{"formula": "SnCdCu2SeSTe2", "sg": "Cm", "xc": "GGA-PBEsol", "ΔHf [eV per atom]": -0.25}
{"formula": "CaCuZnAl", "sg": "R3m", "xc": "PET-MAD-S 1.6 (machine-learned potential)", "VRH shear modulus G [GPa]": 34.99, "Young's modulus (Voigt–Reuss–Hill average) [GPa]": 86.55, "single-crystal elastic constant C11 [GPa]": 142.8, "single-crystal elastic constant C12 [GPa]": 39.48, "single-crystal elastic constant C13 [GPa]": 23.57, "single-crystal elastic constant C33 [GPa]": 69.36}
{"formula": "Pd2MgBa", "sg": "R-3m", "xc": "HSE", "ΔHf [eV per atom]": -0.71}
{"formula": "CsMgBiBr6", "sg": "P312", "xc": "SevenNet-0 (machine-learned potential)", "VRH shear modulus G [GPa]": 4.38, "Young's modulus (Voigt–Reuss–Hill average) [GPa]": 11.59, "single-crystal elastic constant C11 [GPa]": 21.65, "single-crystal elastic constant C12 [GPa]": 11.60, "single-crystal elastic constant C13 [GPa]": 7.48, "single-crystal elastic constant C33 [GPa]": 10.89}
{"formula": "W2MoSi", "sg": "P42/mmc", "xc": "r²SCAN", "density [g/cm³]": 13.84, "average nearest-neighbor distance [Å]": 2.521, "unit-cell edge length a [Å]": 4.926, "lattice constant c [Å]": 4.863, "mean bond length between the W site and its 14 nearest neighbours [Å]": 2.849}
{"formula": "tantalum arsenide", "sg": "I4_1md", "case": "+4.5% shear strain between [001] and [110]", "xc": "LDA", "wavenumber of the lowest-lying optical phonon at the Brillouin zone centre (negative if imaginary) [cm^-1]": 126.9}
{"formula": "AlGa4N2As3", "sg": "R3m", "xc": "GGA-PBEsol", "remark": "without LO-TO splitting", "ω_max(Γ) [cm^-1]": 586}
{"formula": "Co2Al2Si", "sg": "P-3m1", "xc": "HSE", "remark": "without LO-TO splitting", "ω_max(Γ) [cm^-1]": 395}
{"formula": "Mg2Ca2AsS2Cl", "sg": "Imm2", "xc": "HSE", "calculated bandgap energy [eV]": 2.63}
{"formula": "Ta2CB", "sg": "P-3m1", "xc": "SevenNet-l3i5 (machine-learned potential)", "remark": "without LO-TO splitting", "ω_max(Γ) [cm^-1]": 646}
{"formula": "Ge3TeSe8", "sg": "R-3m", "xc": "LDA", "remark": "doubtful: it includes the strain energy of another functional's geometry", "ΔHf [eV per atom]": -0.10}
{"formula": "Rh4Ta3Hf", "sg": "Cm", "case": "+1.6% biaxial strain in the (001) plane", "xc": "GGA-PBEsol", "largest Rh–ligand distance in the first coordination shell [Å]": 3.234, "strain component in the direction normal to (001) [%]": -1.320}
{"formula": "LaRh2PtB", "sg": "P4/mmm", "xc": "r²SCAN", "V/N [Å3/atom]": 15.9}
{"formula": "ordered ZnSnS1.5Se0.5", "sg": "Cm", "xc": "GGA-PBEsol", "me* [mₑ]": 0.63}
{"formula": "NaLiS", "sg": "F-43m", "xc": "GGA-PBEsol", "wavenumber of the lowest-lying optical phonon at the Brillouin zone centre (negative if imaginary) [cm^-1]": 242.4, "⟨ε∞⟩": 3.695, "n∞ (orientational average)": 1.922, "birefringence n∥ − n⊥ relative to the optic axis": 0.000}
{"formula": "ordered Mg0.25Zn0.75Se0.5Te0.5", "sg": "Amm2", "xc": "PET-OMAD-S (machine-learned potential)", "VRH shear modulus G [GPa]": 20.61, "Young's modulus (Voigt–Reuss–Hill average) [GPa]": 54.32, "Poisson's ratio (Hill)": 0.318, "longitudinal wave speed cL in a polycrystal [km s⁻¹]": 3.922, "aggregate shear-wave velocity VS [km s⁻¹]": 2.025, "Debye temperature (elastic) [K]": 227.3}
{"formula": "SnZn2Te4", "sg": "I-4", "xc": "r²SCAN", "directional harmonic mean hole mass ⟨1/mh*⟩⁻¹ [mₑ]": 0.223}
{"formula": "MnP-type palladium monosilicide", "sg": "Pnma", "case": "-3.6% uniaxial strain along [001], other dimensions held", "xc": "LDA", "N(E) within ~0.2 eV of EF [states/eV per atom]": 0.272}
{"formula": "Ge3Se4O2", "sg": "P1", "xc": "GGA-PBEsol", "compression modulus [GPa]": 28}
{"formula": "GaHf4C2Se", "sg": "P-6m2", "xc": "GGA-PBEsol", "wavenumber of the lowest-lying optical phonon at the Brillouin zone centre (negative if imaginary) [cm^-1]": 64.47, "phonon-limited in-plane resistivity ρab at 300 K [uOhm cm]": 14.61, "phonon-limited resistivity along the c axis at 300 K [uOhm cm]": 32.83, "electron-phonon coupling constant λ": 0.194, "electron MFP at 300 K [nm]": 15.54}
{"formula": "Rh10SnPb", "sg": "C2/m", "xc": "PET-OMAD-S (machine-learned potential)", "V/N [Å3/atom]": 14.6}
{"formula": "ordered InGa0.5Al0.5O3", "sg": "P-6m2", "case": "at 10 GPa", "xc": "HSE", "calculated bandgap energy [eV]": 3.90}
{"formula": "Fe4LaCa3C4", "sg": "I4mm", "xc": "GGA-PBEsol", "N(E) within ~0.4 eV of EF [states/eV per atom]": 0.771}
{"formula": "Co3WTi4", "sg": "P4/mmm", "xc": "HSE", "V/N [Å3/atom]": 13.6}
{"formula": "CuAgLaCa", "sg": "F-43m", "xc": "PET-OMat-S (machine-learned potential)", "wavenumber of the lowest-lying optical phonon at the Brillouin zone centre (negative if imaginary) [cm^-1]": 59.79}
{"formula": "Sr3PdAs4", "sg": "Immm", "xc": "SOGGA", "N(E) within ~0.2 eV of EF [states/eV per atom]": 0.301}
{"formula": "Cd3Zn3Te5Se", "sg": "Cm", "xc": "vdW-DF2", "remark": "doubtful", "me* [mₑ]": 0.13}
{"formula": "wurtzite gallium arsenide", "case": "+2.25% shear strain between [0001] and [11-20]", "xc": "LDA", "remark": "without LO-TO splitting", "ω_max(Γ) [cm^-1]": 275, "experimental value": "GaAs (P63mc): highest zone-centre phonon = 267 cm⁻¹ (nanostructure, Raman scattering at room temperature)"}
{"formula": "AlRu2Fe", "sg": "R-3m", "xc": "LDA", "remark": "doubtful: it includes the strain energy of another functional's geometry", "ΔHf [eV per atom]": -0.24}
{"formula": "NbSe", "sg": "P63/mmc", "case": "on the lattice of NbS", "xc": "rMS-RPBEl", "N(E) within ~0.2 eV of EF [states/eV per atom]": 0.596, "average Fermi velocity [10⁵ m/s]": 5.691}
{"formula": "SnTaSe2", "sg": "P-6m2", "xc": "PET-MAD-S 1.6 (machine-learned potential)", "remark": "without LO-TO splitting", "ω_max(Γ) [cm^-1]": 258}
{"formula": "Zn2MgS2Te", "sg": "Imm2", "case": "-2.4% uniaxial strain along [100]", "xc": "r²SCAN", "calculated bandgap energy [eV]": 1.44}